Calculated properties

According to HSE06+D3, zinc-blende mercuric telluride has an elastic modulus C33 of 58.9 GPa, an elastic modulus C44 of 22.1 GPa and an elastic modulus C66 of 22.1 GPa. When it is measured, the C44 is 22.2 GPa.

At the optB88-vdW level, Fe4LaSb12 (Im-3, cubic) shows an isotropic shear modulus of 56.3 GPa, an effective isotropic Young modulus Y of 138 GPa, a polycrystalline Poisson's ratio ν of 0.231, an elastic modulus C11 of 188 GPa, an elastic modulus C12 of 34.9 GPa and an elastic modulus C13 of 34.9 GPa. Measurements on it find a shear modulus of 57 GPa (skutterudite, 298 K, 99% dense), a Young's modulus of 141 GPa (ultrasound and nanoindentation) and a Poisson's ratio of 0.23 (skutterudite, 298 K, 99% dense).

According to vdW-DF3-opt2, pyrite-type rhodium diselenide (Pa-3, cubic) has a formation energy from the elements of -0.43 eV per atom.

At the HSE06+D3 level, SnMn3 (P6_3/mmc, hexagonal) (remark: D3 may have made this false) shows a lattice constant a of 5.854 Å and a c of 4.704 Å. Measurements on it find a = 5.665, c = 4.533 Å (Ni3Sn (D0_19) type, Mn-saturated at 490-640 C, X-ray diffraction).

According to DFT (r2SCAN), europium(II,III) sulfide (I-43d, cubic) has a cohesive energy of 4.81 eV per atom.

At the DFT (r2SCAN) level, green phase Er211 (remark: in its own antiferromagnetic order; 4f moments left out) shows a magnetic moment per atom of 0.00 μB/atom.

At the r²SCAN0 level, Ba3MgSb2O9 (P63/mmc) (remark: of the electrons alone, at long wavelengths) shows an index of refraction (n) of 1.85 and an optical birefringence of 0.0246.

According to PBE+U, lithiophilite (LMP) has a total (electronic + ionic) dielectric constant of 13.4.

At the PBEsol, at 300 K with vibrations, on the crystal relaxed again in that level, α-beryllium hydride shows an atomic volume of 7.7 Å³/atom. When BeH2 (Ibam) is measured, the volume is 8.09 Å³/atom (diffraction).

According to DFT (PBE), weissbergite (thallium antimony sulfide) (P-1, triclinic) has a calculated band gap Eg of 1.41 eV. As measured, it has a band gap of 1.42 eV (thermal gap, conductivity vs temperature).

At the r²SCAN0 level, antifluorite disodium oxide shows a calculated band gap Eg of 4.65 eV.

According to vdW-DF3-opt2, marcasite-type chromium diantimonide has a calculated band gap Eg of 0.00 eV. Measurements on it find a band gap of 0.07 eV (marcasite).

At the DFT (r2SCAN) level, MoAg2I4O14 (C2/c, monoclinic) shows a cohesive energy of 3.31 eV per atom.

According to PBEsol+U, on the crystal relaxed again in that, with a U of 3.32 eV on Co, tricobalt tetroxide (Fd-3m, cubic) (remark: the highest polar mode's) has a zone-centre transverse optical phonon frequency of 665 cm⁻¹.

At the DFT (LDA) level, rock-salt TiN (Fm-3m) shows an elastic modulus C33 of 696 GPa, an elastic modulus C44 of 178 GPa and an elastic modulus C66 of 178 GPa. Experiment gives it a C44 of 163 GPa (cubic).

According to r²SCANh, V2ZnBa2O8 (P2_1/c, monoclinic) (based on the r2SCAN crystal structure) has a calculated Eg (direct) of 4.83 eV.

At the PBE0 level, cubic Hf3N4 (I-43d) shows an isotropic shear modulus of 131 GPa, an effective isotropic Young modulus Y of 329 GPa, a polycrystalline Poisson's ratio ν of 0.258, an elastic modulus C11 of 425 GPa, an elastic modulus C12 of 129 GPa and an elastic modulus C13 of 129 GPa.

At the revPBE level, Ga4Mn (Im-3m, cubic) shows an atomic volume of 17.9 Å³/atom.

According to hybrid DFT (HSE06), FeSi-type cobalt monosilicide has an elastic modulus C33 of 342 GPa, an elastic modulus C44 of 122 GPa and an elastic modulus C66 of 122 GPa. As measured, it has a C44 of 118.5 GPa (single crystal, 6.5 K, sound velocities).

According to PET-OMat, Reuss's bound at 300 K, on a structure that the potential relaxed and DFT didn't, 211 MAX phase AlTa2C has a B0 of 184 GPa. In experiments on AlTa2C (P63/mmc), the bulk modulus is 251 GPa (MAX phase).

At the r²SCAN+D4 level, FeLa4Sb2Se10 (Pbcm, orthorhombic) shows a lattice constant a of 15.633 Å, a unit-cell parameter b of 7.949 Å and a c of 13.874 Å. Experiment gives it a = 15.596, b = 7.869, c = 13.96 Å (293 K, diffraction, on the paper's own axes).

At the revTPSS level, CsOs2O6 (Fd-3m) shows a spin moment of osmium of 0.00 μ_B.

At the BLYP level, chalcopyrite CuTlSe2 shows an atomic volume of 28.8 Å³/atom. Experiment gives it a volume of 24.81 Å³/atom (diffraction).

At the optB88-vdW level, thallium gallium telluride (I4/mcm, tetragonal) shows a longitudinal elastic wave velocity of 2.54 km s⁻¹, a transverse sound speed cT of 1.43 km s⁻¹ and a T_Debye of 148 K. Experimentally, it has a Debye temperature of 155 K (TlSe type).

According to optB88-vdW, cesium bismuth bromide (P-3m1, trigonal) has a calculated Eg (direct) of 2.42 eV. Measurements on it find a band gap of 2.54 eV (undoped).

According to DFT (r2SCAN), c-boron nitride (geometry optimized at the r²SCAN-D4 level) (remark: of the electrons alone, at long wavelengths) has an index of refraction (n) of 2.11 and an optical birefringence of 0.000. In experiments on it, the refractive index is 2.117 (zincblende, nominally at 540-590 nm). In experiments on BN (hexagonal layered (hBN), P63/mmc), the size of the birefringence is 0.9 (single crystal, at 250 nm, optically negative, imaging spectroscopic ellipsometry).

According to DFT (PBE), perovskite potassium trifluorozincate (Pm-3m, cubic) has a B0 of 70 GPa. As measured, it has a bulk modulus of 80 GPa (adiabatic).

According to revPBE+D3, ZnTe (F-43m) (remark: of the electrons alone, at long wavelengths) has an index of refraction (n) of 2.94 and an optical birefringence of 0.000. Experiment gives it a refractive index of 3.1 (300 K, near the band gap, on its long-wavelength side).

According to PBE+D3, chalcopyrite ZnGeP2 (I-42d) has an atomic volume of 19.8 Å³/atom. When it is measured, the volume is 20.05 Å³/atom (diffraction).

According to DFT (PBEsol), low-temperature germanium(IV) sulfide (Fdd2, orthorhombic) has an atomic volume of 26.3 Å³/atom. When it is measured, the volume is 24.82 Å³/atom (diffraction).

At the HSEsol level, calcite-type magnesium carbonate shows a calculated band gap Eg of 7.17 eV.

At the vdW-DF2 level, thorium oxyselenide (P4/nmm, tetragonal) shows a calculated band gap Eg of 1.17 eV. In experiments on it, the band gap is 1.65 eV (single crystal, single-crystal optical absorption).